{"formula": "Hf2ZrTiO8", "sg": "P2", "case": "+1.6% uniaxial strain along [001]", "xc": "PBE", "volume [Å³ per atom]": 13.7}
{"formula": "Al2Ge4O11", "sg": "P-1", "case": "ε_[010] = -0.5%, uniaxial", "xc": "r2SCAN+D3(BJ)", "volume [Å³ per atom]": 13.4}
{"formula": "TiTaRuCu", "sg": "F-43m", "case": "-0.8% biaxial strain in the (001) plane", "xc": "PET-OMAD-S (machine-learned potential)", "volume [Å³ per atom]": 14.7}
{"formula": "Be4S3Se", "sg": "P-43m", "xc": "PBEsol", "volume [Å³ per atom]": 14.8}
{"formula": "C2Ge4PbSi5", "sg": "Cm", "xc": "GFN1-xTB (tight binding)", "volume [Å³ per atom]": 19.6}
{"formula": "AsCuGe", "sg": "F-43m", "xc": "r2SCAN", "volume [Å³ per atom]": 17.6}
{"formula": "Ce3Ga", "sg": "Pm-3m", "case": "1 GPa", "xc": "MACE-MPA-0 (machine-learned potential)", "volume [Å³ per atom]": 24.8}
{"formula": "LuO3Y", "sg": "R-3c", "xc": "r2SCAN", "volume [Å³ per atom]": 13.9}
{"formula": "Se", "sg": "P3121", "xc": "CHGNet 0.3.0+D3(BJ) (machine-learned potential)", "volume [Å³ per atom]": 26.8, "experiment": "volume 27.10 Å³/atom (diffraction)"}
{"formula": "GeSi4", "sg": "R3m", "case": "(10-10) biaxial strain, ε = +2%", "xc": "GFN1-xTB (tight binding)", "volume [Å³ per atom]": 23.0}
{"formula": "As2Cl2RuW", "sg": "P-6m2", "xc": "PBE+D3(BJ)", "volume [Å³ per atom]": 17.9}
{"formula": "GeIn2Te4", "sg": "I-4m2", "case": "2 GPa", "xc": "MACE-MPA-0 (machine-learned potential)", "volume [Å³ per atom]": 29.8}
{"formula": "γ-TiCu", "sg": "P4/nmm", "case": "+0.75% biaxial strain in the (001) plane", "xc": "PET-OMAD-S (machine-learned potential)", "volume [Å³ per atom]": 13.9, "experiment": "unstrained TiCu (P4/nmm): volume 14.22 Å³/atom (diffraction)"}
{"formula": "BiGe2In3Se8", "sg": "C222", "xc": "PET-OMAD-S (machine-learned potential)", "volume [Å³ per atom]": 24.9}
{"formula": "Hf2N5Nb2Zr", "sg": "R-3m", "case": "(0001) biaxial strain, ε = +2%", "xc": "PBE", "volume [Å³ per atom]": 11.6}
{"formula": "CoPt7Si8", "sg": "Pm", "xc": "PBE", "volume [Å³ per atom]": 14.9}
{"formula": "GeSi3Sn4", "sg": "Pm", "case": "ε_[010] = -3%, uniaxial", "xc": "PET-OMAD-S (machine-learned potential)", "volume [Å³ per atom]": 26.8}
{"formula": "HfO8Ti2V", "sg": "Cmm2", "case": "(100) biaxial strain, ε = +0.5%", "xc": "PET-OMat-S (machine-learned potential)", "volume [Å³ per atom]": 11.2}
{"formula": "HfO8SiTiZr", "sg": "P2", "xc": "MACE-MPA-0+D3(BJ) (machine-learned potential)", "volume [Å³ per atom]": 12.1}
{"formula": "GaNi3", "sg": "Pm-3m", "xc": "PBEsol", "volume [Å³ per atom]": 11.1}
{"formula": "Ag4KO4Sc", "sg": "I-4m2", "xc": "SevenNet-l3i5 (machine-learned potential)", "volume [Å³ per atom]": 16.3}
{"formula": "GaInTe3", "sg": "C2/m", "xc": "PBEsol", "volume [Å³ per atom]": 30.6}
{"formula": "Mg2PCl", "sg": "R3m", "xc": "MACE-MPA-0 (machine-learned potential)", "volume [Å³ per atom]": 25.4}
{"formula": "N6Nb4TiZr", "sg": "C2", "case": "3 GPa", "xc": "r2SCAN", "volume [Å³ per atom]": 10.7}
{"formula": "InTl", "sg": "P4/mmm", "xc": "PET-MAD-S 1.6 (machine-learned potential)", "volume [Å³ per atom]": 28.5}
{"formula": "S5TaV", "sg": "I4mm", "xc": "PBEsol", "volume [Å³ per atom]": 31.0}
{"formula": "MoTaW2", "sg": "P2/m", "case": "(001) biaxial strain, ε = +1.5%", "xc": "MACE-MPA-0 (machine-learned potential)", "volume [Å³ per atom]": 16.7}
{"formula": "MoCrSb4", "sg": "P2/m", "xc": "PET-OMat-S (machine-learned potential)", "volume [Å³ per atom]": 23.4}
{"formula": "GeSi2Sn", "sg": "P3m1", "xc": "PET-MAD-S 1.6 (machine-learned potential)", "volume [Å³ per atom]": 24.2}
{"formula": "cubic zirconium nitride", "case": "(001) biaxial strain, ε = +3%", "xc": "LDA", "volume [Å³ per atom]": 12.1, "experiment": "unstrained ZrN (Fm-3m): volume 11.99 Å³/atom (diffraction)"}
{"formula": "scandium tantalate (ScTaO4)", "sg": "Cmmm", "case": "15 GPa", "xc": "PET-OMat-S (machine-learned potential)", "volume [Å³ per atom]": 11.4}
{"formula": "GaInSb2", "sg": "P3m1", "xc": "PET-OMAD-S (machine-learned potential)", "volume [Å³ per atom]": 31.5}